Simulation summary

MnS (P4/nmm, tetragonal), under an applied pressure of 2 GPa; MACE-MPA-0 (machine-learned potential); average volume per atom 17 Å^3/atom [measured: MnS (F-43m) at ambient pressure: volume 21.95 Å³/atom (diffraction)]
fcc Ni; revPBE (remark: doubtful); magnetic moment per atom 0.6 μB/atom [measured: saturation moment per atom 0.606 μB (fcc, 0 K)]
ZrSnSe4 (P-3m1, trigonal), (0001)-plane biaxial strain: +2%; r²SCAN+D3(BJ); theoretical bandgap energy 0.6 eV
β-Si3N4, uniaxial strain ∥ [1-100]: -3%, transverse dimensions constant; CHGNet 0.3.0 (machine-learned potential); total energy per atom referenced to zero strain 8.974 meV atom⁻¹; uniaxial stress (tension positive) -9.296 GPa
SnZnSSe, sheet, on the lattice of SnCdSSe; PBEsol (remark: without LO-TO splitting); highest phonon wavenumber at q = 0 (without LO–TO splitting) 291 cm-1
HfSiC2 (R3m, rhombohedral), (0001)-plane biaxial strain: +1.5%; PBEsol (remark: doubtful); hole effective mass mh* harmonically averaged over directions 2.077 m_0; total energy per atom referenced to zero strain 6.033 meV atom⁻¹
Ta4Ru2N3 (C2/m, monoclinic), cell parameters taken from Ta4Nb2N3; PBEsol; theoretical bandgap energy 0.0 eV
Ga3SbAs2 (P3m1, trigonal); LDA; polycrystalline shear modulus in the Voigt-Reuss-Hill approximation 38.32 GPa; VRH Young's modulus 96.23 GPa; C11 120.4 GPa; C12 42.45 GPa; C13 32.37 GPa; C33 135.3 GPa
ScB2N3 (P3m1, trigonal); WC (remark: doubtful: it includes the strain energy of another functional's geometry); formation energy per atom -0.7 eV atom⁻¹
ordered MoS1.75Se0.25 (P3m1, trigonal); optB88-vdW; theoretical smallest direct gap 1.216 eV
PtPdGeSi (Pmn2_1, orthorhombic), +1% uniaxial deformation along [001]; PBEsol; N(E) within ~0.2 eV of EF 0.263 states/eV per atom; total energy per atom referenced to zero strain 0.753 meV atom⁻¹; uniaxial stress (tension positive) 1.458 GPa
SnGe (F-43m); GFN1-xTB (tight binding); average volume per atom 28 Å^3/atom
Pb2CdI6 (P3m1, trigonal); PBE+D3(BJ); length of lattice vector a 4.421 Å; c lattice constant 20.96 Å; D_calc 6.030 g/cc; avg. NN distance rNN 3.161 Å
cubic SrSnO3 (Pm-3m), at 4 GPa; PBEsol; average volume per atom 13 Å^3/atom [measured: SrSnO3 (Pnma) at ambient pressure: volume 13.13 Å³/atom (diffraction)]
15R-ZnS (R3m); r²SCAN; lowest Γ-point phonon frequency excluding acoustic modes (imaginary reported as negative) 49.37 cm-1; mean high-frequency relative permittivity 5.411; direction-averaged n(0) 2.326; linear birefringence (e-ray index minus o-ray index) 0.010 [measured: ZnS (phase not stated): electronic permittivity 5.17; ZnS (wurtzite, P63mc): size of the birefringence 0.02; ZnS (zincblende, F-43m): refractive index 2.37 (average index)]
Sr2ZrRuO6 (I4/m, tetragonal), -2.4% (100) biaxial strain, out-of-plane dimension fixed; PBE (remark: doubtful); total energy per atom referenced to zero strain 20.14 meV atom⁻¹